Calculated properties

PET-OMat-S (machine-learned potential) predicts that B2Al2NP3 [P3m1] (+0.5% uniaxial strain along [11-20]) has a V/N of 13.6 Å3/atom.
DFT (PBEsol) predicts that Fe4TiSi3 [P4/mmm] has a V/N of 10.7 Å3/atom.
DFT-LDA predicts that SiSe2 [Pa-3] has a V/N of 18.9 Å3/atom. As measured, SiSe2 (Ibam) has a volume of 28.25 Å³/atom (diffraction).
rVV10 predicts that TaNbS4 [P-3m1] has a V/N of 19.8 Å3/atom.
r2SCAN meta-GGA predicts that AlCoNi2C [P4/mmm] has a V/N of 10.4 Å3/atom.
PET-OMat-S (machine-learned potential) gives Ni3Cu5 [P4mm] (+2% uniaxial strain along [110]) a V/N of 11.4 Å3/atom.
DFT (PBEsol) predicts that Pb4SSe2Te [C2/m] (-0.75% biaxial strain in the (001) plane) has a V/N of 28.6 Å3/atom.
HSE06 hybrid DFT predicts that NbCo4Al [F-43m] has a V/N of 11.7 Å3/atom.
HSE06 hybrid DFT predicts that Hf2TiNi4Ge4 [Immm] (-0.8% uniaxial strain along [010]) has a V/N of 14.3 Å3/atom.
r2SCAN meta-GGA predicts that In4N2PAs [Cm] has a V/N of 21.0 Å3/atom.
r2SCAN meta-GGA gives GaAlAs2 [Pmm2] a V/N of 22.8 Å3/atom.
DFT-LDA gives AlGa3N2As2 [R3m] a V/N of 16.4 Å3/atom.
DFT (PBEsol) gives Ca3W2N6 [I4/mmm] a V/N of 13.4 Å3/atom.
EAM (force field) gives Ta8Co [I4/mmm] (-2% biaxial strain in the (001) plane) a V/N of 17.0 Å3/atom.
DFT (PBEsol) predicts that Ga3AlN3P [R3m] has a V/N of 13.1 Å3/atom.
rVV10 gives C12H8AgN5O3 [C2] a V/N of 10.8 Å3/atom. When it is measured, the volume is 11.46 Å³/atom (293 K, diffraction).
PET-OMat-S (machine-learned potential) gives Ba3Mg4La [P4/mmm] a V/N of 38.7 Å3/atom.
r2SCAN meta-GGA predicts that TiInCl6 [R-3] has a V/N of 23.8 Å3/atom.
PET-OMat-S (machine-learned potential) gives Ti5Pd2NiSi8 [Pm] (-1% biaxial strain in the (001) plane) a V/N of 14.4 Å3/atom.
optB88-vdW gives NaH [P63/mmc] a V/N of 16.6 Å3/atom. In the lab, NaH (Fm-3m) shows a volume of 14.53 Å³/atom (diffraction).
GAM predicts that Ag3CrH6 [C2/m] has a V/N of 11.3 Å3/atom.
HSE06 hybrid DFT predicts that NbWMn4 [P-3m1] (+3% biaxial strain in the (0001) plane) has a V/N of 12.7 Å3/atom.
DFT (PBEsol) gives CdSiN2 [I-42d] a V/N of 11.8 Å3/atom.
r2SCAN meta-GGA gives Na4Y2ScInS8 [C2/m] (+1% biaxial strain in the (100) plane) a V/N of 21.9 Å3/atom.